DFT results

When neutral H at an interstitial site in 4H-tin(IV) selenide [P6_3mc] (under -3% of biaxial strain in the (0001) plane, 24-atom cell, Se-rich) is calculated with PBE+D3(BJ), the formation energy is 0.60 eV. When a N dopant on an O site (next to 1 Ta) in barium iron tantalate (Ba2FeTaO6) [P4/mmm] (16.7% N) is calculated with DFT (PBE), the lattice constant a is 4.044 Å, the lattice constant c is 8.391 Å, the mean distance from the doped site to its nearest neighbour is 1.758 Å and the change in volume per atom is -0.279 %. We ran DFT-LDA on a (100) slab of dicobalt carbide (Co2C) [Pnnm] (6.5 Å film) (remark: doubtful: it includes the strain energy of another functional's geometry) and found that its surface energy is 2.96 J/m2. We ran HSE06@PBE on GeSi3O8 [C2] and found that its calculated widest gap near the Fermi level is 6.737 eV and its calculated gap between filled and empty levels is 6.737 eV. We ran LAK on Hf4ZrTiN6 [Cm] (remark: doubtful: it includes the strain energy of another functional's geometry) and found that its formation energy is -1.81 eV/atom. When a sheet of WMoSe4 is calculated with optB88-vdW, the ionization energy is 5.32 eV. When the (010) surface of Fe3NiSi2 [Amm2] (3.9 Å film) is calculated with DFT (PBEsol), the work function is 4.73 eV. When TiAl2 [P2_1/m] is calculated with DFT (PBEsol), the volume is 15.8 Å³/atom. In experiments on TiAl2 (Cmmm), the volume is 16.09 Å³/atom (diffraction). When a (100) slab of lithium calcium silicate (Li2CaSiO4) [I-42m] (7.5 Å film) is calculated with rigid-ion Morse (force field), the surface energy is 1.26 J/m2. We ran r2SCAN meta-GGA on the (110) surface of MgZnO2 [P4/mmm] (10.6 Å film) (remark: doubtful: it includes the strain energy of another functional's geometry) and found that its surface energy is 0.95 J/m2. When SiGe(11-20) [P3m1] (6.0 Å film, hydrogen-capped) is calculated with r2SCAN meta-GGA, the ionization energy is 4.84 eV. We ran r2SCAN meta-GGA on a (001) slab of erlichmanite (osmium disulfide) (8.4 Å film) and found that its electron affinity is 4.16 eV. When ScNbSi4 [F222] is calculated with PET-OMat-S (machine-learned potential), the formation energy is -0.45 eV/atom. We ran rev-vdW-DF2 on SnSi3(100) [C2/m] (6.6 Å film, hydrogen-capped) and found that its electron affinity is 3.72 eV. When a (11-20) film of ScAlN2 (about 9 Å thick ({110} on the underlying cubic axes), with B for the outermost Al) is calculated with PW91, the electron affinity is 2.72 eV. We ran revPBE on a sheet of NbSeSBr2 [C2/m] (1 layer) and found that its ionization energy is 5.40 eV. We ran HSE06@PBE on a (010) slab of tantala (Ta2O5) [Pmmn] (13.0 Å film) and found that its calculated band gap is 2.80 eV. When bulk Ta2O5 (phase not stated) is measured, the band gap is 4.2 eV (300 K). When a (11-20) slab of silver chromium disulfide (AgCrS2) [R3m] (5.2 Å film) is calculated with PET-OMat-S (machine-learned potential), the surface energy is 0.57 J/m2. When Ca4SiIBr3 [P-43m] is calculated with DFT-LDA, the density is 2.918 g/cm³, the mean distance to the nearest neighbour is 2.908 Å, the lattice constant a is 6.810 Å, the mean distance from Br to its 4 nearest neighbours is 2.993 Å and the mean distance from I to its 4 nearest neighbours is 3.073 Å. We ran DFT (PBEsol) on bcc iron(110) (13.8 Å film) and found that its net magnetic moment is 2.23 μB/atom. We ran r2SCAN meta-GGA on Ge4Si3 [R3m] and found that its calculated widest gap near the Fermi level is 0.632 eV and its calculated gap between filled and empty levels is 0.632 eV. We ran MACE-MPA-0 (machine-learned potential) on neutral antisite Ni on the Au sublattice in NiAu [R-3m] (32-atom cell, Au-rich) and found that its formation energy is -0.41 eV. We ran r2SCAN meta-GGA on BST50 (BaSrTi2O6) [I4mm] (remark: doubtful: it includes the strain energy of another functional's geometry) and found that its formation energy is -3.39 eV/atom. When bismuth monotelluride (BiTe) [P-3m1] is calculated with PBE+D3(BJ), the lattice constant a is 4.423 Å and the lattice constant c is 23.76 Å. As measured, it has a = 6.47 Å (298 K). When a two-dimensional crystal of Ga2SeS [P3m1] (1 layer) is calculated with PBE+D3 (remark: doubtful), the electron affinity is 3.96 eV. We ran DFT (PBE) on the (10-10) surface of V2AlC MAX phase [P63/mmc] (10.1 Å film) and found that its work function is 3.87 eV. We ran DFT (PBE) on In2GaAlSb4(010) [Cm] (6.8 Å film) and found that its electron affinity is 4.45 eV. When the (110) surface of CuTlSe2 [I-42d] (8.3 Å film) is calculated with revPBE, the electron affinity is 4.56 eV. We ran PET-OMAD-S (machine-learned potential) on Ge2STe [Cm] and found that its formation energy is -0.17 eV/atom. We ran DFT (PBEsol) on a neutral B vacancy in dolomite-type BaB2TiO6 [R-3] (30-atom cell) (remark: doubtful: the moment doesn't fit the electron count, so bands are partly filled on this k-mesh) and found that its net spin moment of the cell is 2.873 μB and its largest spin moment on one atom is 0.553 μB. We ran PBE0@PBE on fluorite-type barium chloride(111) (8.5 Å film) and found that its calculated band gap is 7.31 eV. When WMoSi4(100) [C2/m] (7.9 Å film) is calculated with DFT (PBE), the surface energy is 2.35 J/m2.